formula & symmetry & system & theory & remark & result & experiment \\
\hline
Ga2NP & P3m1 & neutral P vacancy (site 1 of 2), 32-atom cell & hybrid DFT (HSE06) & doubtful & total spin moment per cell 0.994 Bohr magnetons & - \\
ordered Cd$_{0.75}$Zn$_{0.25}$S & No. 25 & - & PET-OMat-S+D3(BJ) (machine-learned potential) & - & cell volume per atom 24 Å^3/atom & - \\
C14 Mg$_{2}$Y(10$\bar{1}$0) slab & No. 194 & thickness t = 10.4 Å & DFT (r2SCAN) & - & density of states N(E) averaged over approximately E$_{F}$ ± 0.2 eV 1.018 states/eV per atom & - \\
InGa2Al3As6 & Cm & (010) surface, 6.1 Å film & WC & - & E$_{vac}$ − E$_{VBM}$ 5.2 eV & - \\
WS2 & P63/mmc & As substituting for S, 25% As & LDA+SOC & - & calculated E$_{LUMO}$ − E$_{HOMO}$ 0.000 eV & - \\
Al$_{2}$AsBi(11$\bar{2}$0) slab & No. 156 & thickness t = 10.7 Å & B3LYP & - & calculated minimum direct band gap 1.813 eV & - \\
potassium iodide(001) slab & No. 225 & thickness t = 18.0 Å & DFT-PBE & - & calculated E$_{g}$ 3.9 eV & bulk KI (rocksalt, Fm-3m): band gap 6.0 eV \\
fcc platinum & - & - & DFT-PBEsol & - & unit cell dimension a 3.912 Å; D$_{calc}$ 21.64 g/cm^3; mean NN distance 2.767 Å; avg. distance from Pt to its 12 NNs 2.767 Å & a = 3.92 Å (fcc), density 21.5 g/cm³ (fc cubic, 293 K) \\
GeSc$_{2}$Te$_{4}$(100) slab & No. 119 & thickness t = 5.9 Å & DFT-PBE & - & E$_{vac}$ − E$_{VBM}$ 5.0 eV & - \\
WMoTe4 & - & sheet & LAK & - & E$_{vac}$ − E$_{VBM}$ 4.8 eV & - \\
MnP-type iridium monosilicide(001) slab & No. 62 & thickness t = 6.3 Å & DFT-PBEsol & - & density of states N(E) averaged over approximately E$_{F}$ ± 0.2 eV 0.440 states/eV per atom & - \\
ordered Sb$_{2}$S$_{0.5}$Se$_{2.5}$ & - & neutral Se vacancy ($\mathrm{V_{Se}}$) (site 1 of 3) in a sheet, supercell of 20 atoms & DFT-PBEsol & - & height difference Δz between the highest and lowest atoms 6.771 Å; avg. 1NN radial relaxation around the defect (+ outward, − inward) -0.165 Å; maximum change in position of a host atom 0.313 Å & - \\
Hf$_{3}$CoPd$_{2}$Ge$_{3}$(010) slab & No. 38 & thickness t = 5.9 Å & DFT (r2SCAN) & - & surface formation energy 2.2 J/m2 & - \\
1T-titanium diselenide & - & 2D sheet, thickness of 3 layers & optB88-vdW & - & vacuum work function 5.5 eV & - \\
rock-salt TiC & Fm-3m & Ta substituting for Ti, 1 in 16 & DFT (r2SCAN) & - & density of states N(E) averaged over approximately E$_{F}$ ± 0.4 eV 0.154 states/eV per atom & - \\
zirconium cobalt hydride(100) slab & No. 63 & thickness t = 3.5 Å & MACE-MPA-0 (machine-learned potential) & - & surface formation energy 1.5 J/m2 & - \\